Simulation summary

Q: What does GGA-PBEsol give for Ge2HfNiPt2 (P-4m2, #115)?
A: The heat of formation is -0.48 eV per atom.

Task: estimate the RPA@PBEsol result for Fe3Sn (Pm-3m, #221) (remark: doubtful: it includes the strain energy of another functional's geometry).
Answer: heat of formation 0.01 eV per atom

Q: What does optPBE-vdW give for M'-type O4TaY (remark: doubtful: it includes the strain energy of another functional's geometry)?
A: The heat of formation is -3.53 eV per atom.
Measurements on it find a formation enthalpy of -2067 kJ/mol (M' monoclinic, powder, 298 K, oxide melt solution calorimetry with literature oxide enthalpies).

Task: estimate the HSE result for CoNi2Al3 (P-3m1).
Answer: heat of formation -0.57 eV per atom

Q: What does r²SCAN give for Mo5Sb4 (I4/m)?
A: The heat of formation is 0.05 eV per atom.

Task: estimate the r²SCAN result for Ag4InSc5 (P4/mmm, #123).
Answer: heat of formation -0.34 eV per atom

Task: estimate the GGA-PBEsol result for LaO3Y (R3, #146).
Answer: heat of formation -3.55 eV per atom

Task: estimate the r²SCAN result for GeWZr (I4/mmm, #139).
Answer: heat of formation -0.52 eV per atom

Task: estimate the DFT-LDA result for CuIrTi2Zr2 (P4/mmm, #123) (remark: doubtful: it includes the strain energy of another functional's geometry).
Answer: heat of formation -0.38 eV per atom

Q: What does r²SCAN give for BaNiGe3 (I4mm)?
A: The heat of formation is -0.45 eV per atom.

Q: What does GGA-PBEsol give for Ag4BiNi4 (I4/mmm, #139)?
A: The heat of formation is 0.26 eV per atom.

Q: What does PET-OMAD-S (machine-learned potential) give for Ti8LiPdZn2 (I4/mmm)?
A: The heat of formation is -0.18 eV per atom.

Q: What does GGA-PBEsol give for As2BiCsMg3Zn (Pmm2, #25)?
A: The heat of formation is -0.43 eV per atom.

Task: estimate the RPA@r²SCAN result for C2HfV2 (C2/m, #12) (C2/m-type ordering).
Answer: heat of formation -0.54 eV per atom

Q: What does r²SCAN+rVV10 give for C6H2Br2N2O (P212121) (remark: doubtful: it includes the strain energy of another functional's geometry)?
A: The heat of formation is 0.09 eV per atom.

Task: estimate the HSE result for AuCaIn3 (I4mm, #107).
Answer: heat of formation -0.45 eV per atom

Q: What does GGA-PBEsol give for Al3As7Ga2In2 (R3m, #160)?
A: The heat of formation is -0.31 eV per atom.

Task: estimate the GGA-PBEsol result for Nb2Co2GaBi (I-42d).
Answer: heat of formation -0.23 eV per atom

Task: estimate the vdW-DF2 result for BaFeLaNbO6 (I-4, #82) (remark: doubtful: it includes the strain energy of another functional's geometry).
Answer: heat of formation -3.00 eV per atom

Task: estimate the MACE-MPA-0 (machine-learned potential) result for ReSe2Te2Ti (C2/m, #12) (remark: doubtful: it includes the strain energy of another functional's geometry).
Answer: heat of formation -0.43 eV per atom

Q: What does HSE give for CrMnSe4 (C2/m, #12) (remark: doubtful: it includes the strain energy of another functional's geometry)?
A: The heat of formation is -0.57 eV per atom.

Q: What does optB88-vdW give for In4Se7Sn (P-3m1, #164)?
A: The heat of formation is -0.55 eV per atom.

Q: What does GGA-PBEsol give for Cr5Mo (Cmmm, #65)?
A: The heat of formation is 0.06 eV per atom.

Q: What does MACE-MPA-0 (machine-learned potential) give for Y5ScRh3Pd3 (Imm2)?
A: The heat of formation is -0.87 eV per atom.